DFT results

compound  space group  case  method  result  experiment
zincblende indium antimonide  -  -  PBEsol  isotropic shear modulus μ (Hill approximation) 21.33 GPa; modulus of elasticity (Hill average) 55.10 GPa; elastic stiffness coefficient c11 62.91 GPa; elastic stiffness coefficient c12 34.59 GPa; elastic stiffness coefficient c44 28.07 GPa; Poisson's ratio from the Hill-averaged bulk and shear moduli 0.291  shear modulus 22.1 GPa (isotropic average of measured elastic constants), Young's modulus 61.9 GPa (zincblende, isotropic polycrystal average), C11 66.7 GPa (cubic, single crystal), C12 36.7 GPa (ZnS type, single crystal, adiabatic), C44 30.2 GPa (cubic ZnS structure), Poisson's ratio 0.27 (sphalerite)
Y6InGaN8  C2/m  uniaxially strained by +1.6% along [010]  LDA  longest In–X distance (X = first-shell neighbor) 2.370 Å; strain averaged over the two transverse directions -0.424 %  -